DFT results

When YLuPdZnO6 [R3, #146] is calculated with DFT-PBEsol, the bulk modulus B is 119 GPa.
When CdSiP2 [I-42d, #122] (+1.5% uniaxial strain along [100]) is calculated with BLYP, the computed E_gap is 1.35 eV. Measurements on unstrained CdSiP2 (chalcopyrite, I-42d) find a band gap of 2.2 eV (0 K).
We ran GAM on 2H delafossite AgAlO2 and found that its computed E_gap is 1.50 eV. Experimentally, AgAlO2 (β, cristobalite type) has a band gap of 2.95 eV.
When strontium silver oxide (SrAg2O2) [P-3m1, #164] is calculated with SevenNet-0 (machine-learned potential), the wavenumber of the lowest-lying optical phonon at the Brillouin zone centre (negative if imaginary) is 66.51 cm-1.
We ran r2SCAN50 on lead hafnium selenide (PbHfSe3) [P-1, #2] and found that its volume per atom is 29.0 Å³ per atom.
We ran DFT (LDA) on zirconium niobium rhenium sulfide (ZrNb2ReS8) [P3m1, #156] (remark: doubtful) and found that its volume per atom is 18.6 Å³ per atom.
When Al2B3N5 [Imm2] (at 9 GPa) is calculated with r2SCANh, the computed E_gap is 4.45 eV.
When β-Ga2O3 [C2/m, #12] (+3% biaxial strain in the (010) plane, other dimensions held) is calculated with vdW-DF-cx, the energy relative to the unstrained structure is 21.18 meV/atom and the mean in-plane stress σ∥ (positive = tensile) is 9.854 GPa.
When intermetallic NiPtCu8 [P4/m, #83] (+1.6% biaxial strain in the (001) plane) is calculated with r2SCAN+rVV10+SOC (remark: doubtful), the mean density of states in a window of roughly ±0.2 eV centred on EF is 0.426 states/eV per atom.
When hafnium tantalum tungsten silicide (Hf4TaW3Si4) [I-42m, #121] (-2.25% biaxial strain in the (001) plane) is calculated with DFT-HSE06, the wavenumber of the lowest-lying optical phonon at the Brillouin zone centre (negative if imaginary) is -35.14 cm-1.
When barium iron lead oxide (Ba3Fe2PbO9) [P-3m1, #164] is calculated with HSE12s (remark: not the ground state), the net magnetic moment μ is 0.53 μ_B/atom.
We ran DFT-HSE06 on MgMn2HgTe4 [Pm] (remark: not the ground state) and found that its computed E_gap is 1.17 eV.
When Cs2K2Mg4SbAs3 [I4mm, #107] is calculated with DFT-HSE06, the volume per atom is 31.1 Å³ per atom.
We ran r2SCAN+D3(BJ) on wurtzite ZnTe [P63mc] (+3% uniaxial strain along [0001]) and found that its computed E_gap is 1.74 eV. As measured, ZnTe (P63mc) has a band gap of 2.3 eV (nanostructure, micro-photoluminescence of single nanowires at room temperature).
We ran DFT-PBEsol on BaMgNa2V2O8 [P-3, #147] and found that its static dielectric constant is 14.1.
When PbHgTeSe [Cm, #8] is calculated with DFT-r2SCAN, the hole effective mass (harmonic mean over directions) is 0.496 m_e.
We ran PET-MAD-S 1.6 (machine-learned potential) on GaAlB3N5 [R3m, #160] and found that its C44 is 138.2 GPa, its ν_VRH is 0.245, its calculated Vickers hardness (empirical relation) is 25.83 GPa, its vL (polycrystal) is 10.96 km s⁻¹, its isotropic aggregate VS is 6.370 km s⁻¹ and its Debye temperature ΘD from the average sound velocity is 1059 K.
When C15 HfNi2 [Fd-3m] is calculated with DFT-r2SCAN, the volume per atom is 13.5 Å³ per atom. Experiment gives it a volume of 13.72 Å³/atom (diffraction).
We ran DFT (LDA) on mercury zinc telluride (HgZn4Te5) [I-4m2, #119] and found that its volume per atom is 28.6 Å³ per atom.
We ran DFT-HSE06 on magnesium molybdenum nitride (MgMoN2) [P63/mmc, #194] (+0.8% uniaxial strain along [11-20]) and found that its computed minimum vertical band gap is 2.320 eV.
When K2MgSiS4 [I-42m, #121] is calculated with DFT-PBEsol (remark: doubtful), the CBM effective mass is 0.30 m_e.
When TlInSeCl6 [I-4, #82] (-1.6% uniaxial strain along [001]) is calculated with DD-RSH-CAM, the computed minimum vertical band gap is 3.775 eV.
We ran DFT-r2SCAN on Pb2Sb2O4BrCl [Amm2, #38] (-0.8% uniaxial strain along [001]) and found that its energy relative to the unstrained structure is 0.163 meV/atom and its σ (uniaxial, tension positive) is -0.333 GPa.
When intermetallic TaPt [P4/nmm, #129] (-3% biaxial strain in the (100) plane) is calculated with DFT-HSE06, the computed E_gap is 0.00 eV. As measured, unstrained TaPt (phase not stated) has a band gap of 0 eV (a metal, no gap).